Calculated properties

We ran r2SCAN+rVV10 on marcasite-type NiSb2 and found that its density of states within about 0.2 eV of the Fermi level is 0.387 states/eV per atom.
When PtCo (Pm-3m) is calculated with PBE (remark: without LO-TO splitting), the highest zone-center phonon is 195 cm⁻¹.
When cubic TaBiBa2O6 ([111] axis strained by +3%, remaining dimensions unchanged) is calculated with PBE, the calculated band gap is 2.6 eV. Experimentally, TaBiBa2O6 (R-3) has a band gap of 3.2 eV (film, 40 nm, optical absorption).
We ran LDA on TaCrO2S2 (Cmmm) and found that its magnetic moment is 0.5 μB per atom.
We ran WC on CoAgZn2 (P4/mmm) and found that its calculated band gap is 0.0 eV.
When ordered Mg0.5Cd0.5GeO2 (P4mm) is calculated with LDA (remark: doubtful), the hole mass (harmonic mean over directions) is 0.904 m_e.
We ran PET-MAD-S 1.6 (machine-learned potential) on ordered Hf0.5Ti0.5CuGe (Cmcm) and found that its bulk modulus is 134 GPa.
When TaSrNO2 (Ama2) is calculated with MACE-MPA-0 (machine-learned potential), the energy relative to the I4/mcm structure is -49.99 meV/atom.
We ran HSE06@PBE on a 2D sheet of ordered MoS1.5Se0.5 (uniaxially strained by -1.5% along a shortest lattice vector) (remark: doubtful) and found that its ionization energy is 5.7 eV.
We ran r²SCAN on ordered W0.5Mo0.5S0.25Te1.75 (Pm) and found that its hole mass (harmonic mean over directions) is 1.849 m_e.
When GeSi2O6 (C2) is calculated with PBEsol, the lattice constant a is 8.659 Å, the lattice constant b is 4.923 Å, the lattice constant c is 5.506 Å, the density is 3.181 g/cm³, the mean distance to the nearest neighbour is 1.639 Å and the β of the conventional cell is 90.64 °.
When HfZr2Ti2N5 (R3m) (+1.6% biaxial strain in the (0001) plane) is calculated with PBEsol, the lattice constant a is 3.173 Å, the lattice constant c is 37.65 Å, the density is 7.992 g/cm³, the mean distance to the nearest neighbour is 2.207 Å, the shortest distance from Ti to its first shell of neighbours is 2.147 Å and the longest distance from Ti to its first shell of neighbours is 2.205 Å.
We ran PBE on rock salt ScS (Fm-3m) (remark: without LO-TO splitting) and found that its highest zone-center phonon is 304 cm⁻¹.
When ordered Ta0.75Nb0.25C (R-3m) is calculated with LDA, the density of states within about 0.2 eV of the Fermi level is 0.338 states/eV per atom.
We ran LDA on HfO2 (P42/mnm) (in the TiO2 lattice) and found that its mean distance to the nearest neighbour is 1.930 Å and its mean distance from the Hf site to its 6 nearest neighbours is 1.943 Å.
When ordered In0.5GaAl0.5O3 (Cm) (-0.8% (001) biaxial strain) is calculated with PBE, the longest distance from Al to its first shell of neighbours is 1.853 Å and the strain normal to the (001) plane is 0.630 %.